DFT results

PET-OMAD-S (machine-learned potential) predicts that trigonal sodium lithium tantalum sulfide (NaLiTa2S4) (space group #164) (-1.5% (0001) biaxial strain) (remark: without LO-TO splitting) has a top zone-centre optical mode of 382 1/cm. r²SCAN+D3(BJ) predicts that CuAlTe2 (space group Pm) (at 1 GPa) (remark: without LO-TO splitting) has a top zone-centre optical mode of 357 1/cm. PET-OMat-S (machine-learned potential) gives monoclinic tantalum tungsten germanide (TaWGe2) (space group #6) (remark: without LO-TO splitting) a top zone-centre optical mode of 262 1/cm. As measured, unstrained LaAlSi (body-centered tetragonal, LaPtGe-type, I41md) has a highest zone-centre phonon of 422 cm⁻¹ (single crystal, 300 K, polarized Raman spectroscopy). GGA-PBEsol predicts that hexagonal lanthanum aluminum silicide (LaAlSi) (space group #187) (lattice fixed to that of LaAlGe) (remark: without LO-TO splitting) has a top zone-centre optical mode of 393 1/cm. r2SCAN meta-GGA gives tetragonal magnesium copper phosphide (MgCuP) (space group #129) (remark: without LO-TO splitting) a top zone-centre optical mode of 346 1/cm. GGA-PBEsol gives tetragonal beryllium zinc telluride (BeZn3Te4) (space group #121) (-1% (001) biaxial strain) (remark: without LO-TO splitting) a top zone-centre optical mode of 453 1/cm. PET-OMat-S (machine-learned potential) gives rhombohedral LiGePSe (space group #160) (remark: without LO-TO splitting) a top zone-centre optical mode of 413 1/cm. rVV10 gives monoclinic tin(II) bromide (space group #12) (remark: without LO-TO splitting) a top zone-centre optical mode of 153 1/cm. r2SCAN meta-GGA predicts that tetragonal Nb2Co intermetallic (space group #140) (remark: without LO-TO splitting) has a top zone-centre optical mode of 313 1/cm. Experiment gives SO2 (Aea2) at ambient pressure a highest zone-centre phonon of 1322 cm⁻¹ (infrared absorption). PET-MAD-S 1.6+D3(BJ) (machine-learned potential) gives triclinic sulfur dioxide (space group #1) (at 1 gigapascals) (remark: without LO-TO splitting) a top zone-centre optical mode of 1305 1/cm. In the lab, GaN (P63mc) shows a highest zone-centre phonon of 692 cm⁻¹ (300 K, inelastic x-ray scattering). GAM gives wurtzite GaN (space group P63mc) (remark: without LO-TO splitting) a top zone-centre optical mode of 640 1/cm. HSE12s predicts that Si2S3O (space group C2) (+1% biaxial strain in the (010) plane) (remark: without LO-TO splitting) has a top zone-centre optical mode of 1000 1/cm. GGA-PBEsol gives trigonal cesium potassium mercury fluoride (CsKHgF6) (space group #156) (lattice fixed to that of CsRbHgF6) (remark: without LO-TO splitting) a top zone-centre optical mode of 441 1/cm. PET-OMat-S (machine-learned potential) gives orthorhombic ordered Mo0.5W0.5Ge2 (space group #65) (at 3 gigapascals) (remark: without LO-TO splitting) a top zone-centre optical mode of 256 1/cm. GGA-PBEsol gives PbSiO3 (space group Pm-3m) (remark: without LO-TO splitting) a top zone-centre optical mode of 552 1/cm. r2SCAN meta-GGA predicts that rhombohedral aluminum scandium gallium nitride (AlSc3GaN5) (space group #160) (remark: without LO-TO splitting) has a top zone-centre optical mode of 722 1/cm. r2SCAN meta-GGA gives tetragonal ZrNi6Al intermetallic (space group #123) (at 16 gigapascals) (remark: without LO-TO splitting) a top zone-centre optical mode of 384 1/cm. r2SCAN meta-GGA predicts that cubic Hf3N4 (space group I-43d) (-1.5% uniaxial strain along [110]) (remark: without LO-TO splitting) has a top zone-centre optical mode of 707 1/cm. Measurements on unstrained InSb (zinc blende, F-43m) find a highest zone-centre phonon of 180 cm⁻¹ (Raman spectroscopy). HSE06+D3(BJ) gives tetragonal indium antimonide (space group #129) (lattice fixed to that of InBi) (remark: without LO-TO splitting) a top zone-centre optical mode of 155 1/cm. r2SCAN meta-GGA gives cubic cobalt platinum germanide (CoPtGe) (space group #216) (lattice fixed to that of RhPtGe) (remark: without LO-TO splitting) a top zone-centre optical mode of 225 1/cm. GFN1-xTB (tight binding) predicts that 1T-titanium disulfide (remark: doubtful: it relaxed to a cell whose proportions differ from the given one's by over 8%; without LO-TO splitting) has a top zone-centre optical mode of 312 1/cm. GGA-PBEsol gives trigonal HfNb2Si2C5 (space group #156) (remark: without LO-TO splitting) a top zone-centre optical mode of 770 1/cm. vdW-DF2 predicts that L21 MnCo2Al (remark: without LO-TO splitting) has a top zone-centre optical mode of 315 1/cm. In experiments on ZrO2 (P21/c), the highest zone-centre phonon is 757 cm⁻¹ (monoclinic, highest Raman-active mode, Raman spectroscopy). r2SCAN meta-GGA gives monoclinic ZrO2 (space group P21/c) (remark: without LO-TO splitting) a top zone-centre optical mode of 749 1/cm. r2SCAN meta-GGA predicts that monoclinic potassium thallium indium iodide (K2Tl3InI6) (space group #5) (remark: without LO-TO splitting) has a top zone-centre optical mode of 112 1/cm. DFT-LDA gives 1T-tin diselenide (remark: without LO-TO splitting) a top zone-centre optical mode of 242 1/cm. r2SCAN meta-GGA predicts that tetragonal Al8NP7 (space group #115) (remark: without LO-TO splitting) has a top zone-centre optical mode of 541 1/cm. GGA-PBEsol predicts that tetragonal Sc6CoNi3Zn2 intermetallic (space group #107) (+0.8% (001) biaxial strain) (remark: without LO-TO splitting) has a top zone-centre optical mode of 278 1/cm. SevenNet-0+D3(BJ) (machine-learned potential) gives tetragonal Sr2ZnTe2F2 (space group #115) (remark: without LO-TO splitting) a top zone-centre optical mode of 259 1/cm. r2SCAN meta-GGA predicts that tetragonal MgLi2SiTe4 (space group #121) (+2% strain applied along the [100] axis) (remark: without LO-TO splitting) has a top zone-centre optical mode of 379 1/cm. PET-MAD-S 1.6 (machine-learned potential) gives orthorhombic Ta5Pt intermetallic (space group #65) (remark: without LO-TO splitting) a top zone-centre optical mode of 162 1/cm. r2SCAN meta-GGA gives orthorhombic Ti6Nb3NiPd2 intermetallic (space group #65) (remark: without LO-TO splitting) a top zone-centre optical mode of 265 1/cm.